{"compound": "Sc2Fe2Al", "space_group": "Immm", "method": "PBEsol", "remark": "without LO-TO splitting", "maximum zone-center phonon frequency (no LO-TO splitting) [cm-1]": 362}
{"compound": "NbSr2O4", "space_group": "I4/mmm", "system": "at a pressure of 20 GPa", "method": "HISS", "remark": "without LO-TO splitting", "maximum zone-center phonon frequency (no LO-TO splitting) [cm-1]": 791}
{"compound": "Heusler Pd2MgSb", "method": "PET-OMAD-S (machine-learned potential)", "remark": "without LO-TO splitting", "maximum zone-center phonon frequency (no LO-TO splitting) [cm-1]": 233}
{"compound": "HgCd2SeTe2", "space_group": "Cm", "method": "MACE-MPA-0 (machine-learned potential)", "remark": "without LO-TO splitting", "maximum zone-center phonon frequency (no LO-TO splitting) [cm-1]": 157}
{"compound": "InNbO4 (indium orthoniobate)", "space_group": "Cmmm", "method": "PBEsol", "remark": "without LO-TO splitting", "maximum zone-center phonon frequency (no LO-TO splitting) [cm-1]": 774, "experiment": "InNbO4 (P2/c): highest zone-centre phonon = 817 cm⁻¹ (powder, Raman spectroscopy)"}
{"compound": "Nb2MoTaTi2C6", "space_group": "C2", "system": "-1.5% biaxial (001) strain at constant perpendicular cell length", "method": "r²SCAN", "remark": "without LO-TO splitting", "maximum zone-center phonon frequency (no LO-TO splitting) [cm-1]": 740}
{"compound": "TiAg2Cl6", "space_group": "R-3", "method": "r²SCAN", "remark": "without LO-TO splitting", "maximum zone-center phonon frequency (no LO-TO splitting) [cm-1]": 320}
{"compound": "YLiK2I6", "space_group": "Fm-3m", "method": "r²SCAN", "remark": "without LO-TO splitting", "maximum zone-center phonon frequency (no LO-TO splitting) [cm-1]": 198}
{"compound": "CoTi2", "space_group": "I4/mcm", "method": "HSE06", "remark": "without LO-TO splitting", "maximum zone-center phonon frequency (no LO-TO splitting) [cm-1]": 295}
{"compound": "Cu2ZnSnSe4 (copper zinc tin selenide)", "space_group": "I-42m", "system": "-2.4% [110] uniaxial strain", "method": "PET-OMAD-S (machine-learned potential)", "remark": "without LO-TO splitting", "maximum zone-center phonon frequency (no LO-TO splitting) [cm-1]": 225, "experiment": "unstrained Cu2ZnSnSe4 (I-4): highest zone-centre phonon = 236 cm⁻¹ (powder, Raman)"}
{"compound": "BaSrGa2Ge2", "space_group": "P4mm", "method": "PBEsol", "remark": "without LO-TO splitting", "maximum zone-center phonon frequency (no LO-TO splitting) [cm-1]": 175}
{"compound": "CaBaS2", "space_group": "R-3m", "method": "PET-MAD-S 1.6 (machine-learned potential)", "remark": "without LO-TO splitting", "maximum zone-center phonon frequency (no LO-TO splitting) [cm-1]": 253}
{"compound": "PdCu4", "space_group": "I4/m", "system": "+1.5% uniaxial strain along [001]", "method": "MACE-MPA-0 (machine-learned potential)", "remark": "without LO-TO splitting", "maximum zone-center phonon frequency (no LO-TO splitting) [cm-1]": 206}
{"compound": "W2VNb", "space_group": "Fm-3m", "method": "PBEsol", "remark": "without LO-TO splitting", "maximum zone-center phonon frequency (no LO-TO splitting) [cm-1]": 275}
{"compound": "ZnCa3O4", "space_group": "I4/mmm", "method": "PBEsol", "remark": "without LO-TO splitting", "maximum zone-center phonon frequency (no LO-TO splitting) [cm-1]": 448}
{"compound": "Bi3InO", "space_group": "Pm-3m", "method": "LDA", "remark": "without LO-TO splitting", "maximum zone-center phonon frequency (no LO-TO splitting) [cm-1]": 119}
{"compound": "Ga2Ba3O6", "space_group": "I4/mmm", "method": "PBEsol", "remark": "without LO-TO splitting", "maximum zone-center phonon frequency (no LO-TO splitting) [cm-1]": 587}
{"compound": "Ge3Si", "space_group": "Pmma", "system": "-1.5% biaxial strain in the (010) plane", "method": "PET-MAD-S 1.6 (machine-learned potential)", "remark": "without LO-TO splitting", "maximum zone-center phonon frequency (no LO-TO splitting) [cm-1]": 406}
{"compound": "Ga2GeSe", "space_group": "I-42d", "system": "at a pressure of 2 GPa", "method": "PBEsol", "remark": "without LO-TO splitting", "maximum zone-center phonon frequency (no LO-TO splitting) [cm-1]": 300}
{"compound": "S (sulphur)", "space_group": "Cmme", "system": "at a pressure of 2 GPa", "method": "rVV10", "remark": "without LO-TO splitting", "maximum zone-center phonon frequency (no LO-TO splitting) [cm-1]": 706, "experiment": "S (orthorhombic (rhombic), Fddd) at ambient pressure: highest zone-centre phonon = 477 cm⁻¹ (100 K, Raman-active Ag internal mode, Raman scattering)"}
{"compound": "BeO (beryllia)", "space_group": "Pm-3n", "system": "at a pressure of 15 GPa", "method": "PBEsol", "remark": "without LO-TO splitting", "maximum zone-center phonon frequency (no LO-TO splitting) [cm-1]": 1117, "experiment": "BeO (bromellite, P63mc) at ambient pressure: highest zone-centre phonon = 1097 cm⁻¹ (Raman)"}
{"compound": "ZnPtZr", "space_group": "P-62m", "method": "PBEsol", "remark": "without LO-TO splitting", "maximum zone-center phonon frequency (no LO-TO splitting) [cm-1]": 216}
{"compound": "Hf2Ge", "space_group": "I4/mcm", "method": "HSE06", "remark": "without LO-TO splitting", "maximum zone-center phonon frequency (no LO-TO splitting) [cm-1]": 253}
{"compound": "TiZrHfS6", "space_group": "P3m1", "system": "+0.75% [11-20] uniaxial strain", "method": "rVV10", "remark": "without LO-TO splitting", "maximum zone-center phonon frequency (no LO-TO splitting) [cm-1]": 344}